Computed values

* orthorhombic Ca<sub>4</sub>Au<sub>4</sub>As<sub>3</sub>P (No. 42): PET-OMAD-S (machine-learned potential) formation energy -0.85 eV per atom
* monoclinic Cd<sub>2</sub>SiGeP<sub>2</sub>Bi<sub>2</sub> (No. 5): r²SCAN+D3(BJ) formation energy 0.06 eV per atom
* NaCdIrH6 (F-43m): HSE06 formation energy -0.27 eV per atom
* monoclinic Cs<sub>2</sub>LaBiTe<sub>4</sub> (No. 10): SG4 (remark: doubtful: it includes the strain energy of another functional's geometry) formation energy -0.97 eV per atom
* monoclinic ScGe<sub>2</sub>InSeS<sub>4</sub> (No. 8): r2SCAN formation energy -0.82 eV per atom
* monoclinic Ca<sub>4</sub>SnGeP<sub>4</sub> (No. 8): r2SCAN formation energy -0.93 eV per atom
* monoclinic Sc<sub>6</sub>AsP<sub>2</sub>Se<sub>3</sub> (No. 12): PBEsol formation energy -1.65 eV per atom
* TaSe2H (R3m): rVV10 formation energy -0.68 eV per atom
* La4Se3SF4 (Fmm2): r²SCAN+D3(BJ) (remark: doubtful: it includes the strain energy of another functional's geometry) formation energy -3.38 eV per atom
* rhombohedral ScAuS<sub>2</sub> (No. 160): HSE06 formation energy -1.23 eV per atom
* LaYCN2O2 (P3m1): mBEEF formation energy -2.41 eV per atom
* Hf8Fe3Ni (P422): PBEsol formation energy -0.25 eV per atom
* rhombohedral Mg<sub>2</sub>Ga<sub>2</sub>O<sub>5</sub> (No. 160): HSE06 formation energy -2.25 eV per atom
* RhTaO4 (I41md): r2SCAN formation energy -2.18 eV per atom
* monoclinic Pd<sub>5</sub>Sn (No. 5): PET-OMAD-S (machine-learned potential) formation energy -0.35 eV per atom
* monoclinic ordered In<sub>1.5</sub>Ga<sub>0.5</sub>Te<sub>5</sub> (No. 8): LDA (remark: doubtful: it includes the strain energy of another functional's geometry) formation energy -0.17 eV per atom
* HfZrTiS6 (P3m1): rVV10 formation energy -1.59 eV per atom
* trigonal Hf<sub>3</sub>S<sub>4</sub>Se<sub>2</sub> (No. 157): MACE-MPA-0+D3(BJ) (machine-learned potential) formation energy -1.60 eV per atom
* trigonal Pd<sub>3</sub>Ge<sub>2</sub> (No. 164): PET-MAD-S 1.6 (machine-learned potential) formation energy -0.30 eV per atom
* SrAg2Te2 (I4/mmm): revTPSS (remark: doubtful: it includes the strain energy of another functional's geometry) formation energy -0.68 eV per atom
* Fe2Co2PtNi (P4/mmm): r2SCAN formation energy -0.12 eV per atom
* Pd4CuGaAs (P4/mmm): r²SCAN-L formation energy -0.38 eV per atom
* tetragonal Hf<sub>6</sub>Ga<sub>2</sub>C (No. 123): PBEsol formation energy -0.41 eV per atom
* TlAlPAs (Cm): r2SCAN formation energy -0.27 eV per atom
* orthorhombic Ca<sub>3</sub>Ag<sub>2</sub>Al (No. 65): LAK (remark: doubtful: it includes the strain energy of another functional's geometry) formation energy -0.20 eV per atom
* NaAuZn2Sn (I4mm): AM05 formation energy -0.11 eV per atom
* monoclinic Lu<sub>2</sub>Ti<sub>2</sub>O<sub>7</sub> (lutetium titanate) (No. 12): LDA (remark: doubtful: it includes the strain energy of another functional's geometry) formation energy -3.61 eV per atom
* LaRh2AsP (I4mm): MS1 formation energy -1.03 eV per atom
* hexagonal Ti<sub>3</sub>Ni<sub>2</sub>Au<sub>3</sub> (No. 189): PBEsol formation energy -0.48 eV per atom
* rhombohedral AgCNS (No. 160): HSE06 formation energy 0.18 eV per atom; vs observed: AgCNS (C2/c): formation enthalpy = 88 kJ/mol (298 K)
* rhombohedral Mg<sub>3</sub>TaRh<sub>4</sub> (No. 166): r2SCAN formation energy -0.66 eV per atom
* rhombohedral SrMgGa<sub>2</sub> (No. 160): r²SCAN+D3(BJ) formation energy -0.28 eV per atom